Within r2SCAN+rVV10, KF·2H2O (P4mm) is found to have an E_form of -1.53 eV per atom. Experimentally, KF(H2O)2 (Pmc21) has a formation enthalpy of -278.11 kcal/mol (298 K).
Mn3Nb2Si (P6_3/mmc) was studied in DFT (r2SCAN), where its ρ equals 7.67 g/cm^3, its energy above the convex hull of competing phases equals 15 meV atom⁻¹, its cohesive energy equals 4.85 eV per atom and its Fermi-level density of states equals 0.83 per eV per atom.
CrBeCl4 (I4/mcm) was studied in r2SCAN+U+rVV10, where its E_form equals -1.42 eV per atom.
NbFr2OF5 (I4mm) was studied in r2SCAN+rVV10, where its V/N equals 21.9 Å³/atom.
Within r2SCAN+U, CsFe3F10 (P4/mmm) is found to have a maximum magnetic moment on an individual atom of 4.08 μ_B, a net magnetization of 0.00 T and a min(E_non-FM) − EFM of -148 meV per magnetic atom.
Sc2B3C7 (Pm) was studied in DFT-PBE, where its ρ equals 3.08 g/cm^3, its energy above the convex hull of competing phases equals 113 meV atom⁻¹, its cohesive energy equals 7.08 eV per atom and its Fermi-level density of states equals 0.19 per eV per atom.
C15 TaCo2 (Fd-3m) was studied in DFT-PBE, where its maximum magnetic moment on an individual atom equals 0.37 μ_B, its net magnetization equals 0.21 T, its magnitude of the spin polarisation P at the Fermi energy equals 31 % and its min(E_non-FM) − EFM equals 5 meV per magnetic atom.
WZnPb2O6 (Cm) was studied in hybrid DFT (HSE06), where its calculated bandgap energy equals 3.48 eV.
Within r2SCAN+D4, SCl4 (R3m) is found to have a ρ of 2.11 g/cm^3 and an energy above the convex hull of competing phases of 45 meV atom⁻¹.
Within DFT (r2SCAN), Al2Ga2InSb5 (C2) is found to have a V/N of 30.2 Å³/atom.
Within hybrid DFT (HSE06), MgLi4N2 (R-3m) is found to have a calculated min. direct gap of 3.22 eV.
Within the Hubbard-I limit (on PBEsol, with multiplets scaled to measurement), scheelite-type EuAsO4 is found to have a charge transfer energy ΔCT from the occupied bands to the 4f shell of 3.4 eV and a mean lanthanide oxidation state in the Hubbard-I limit of 3.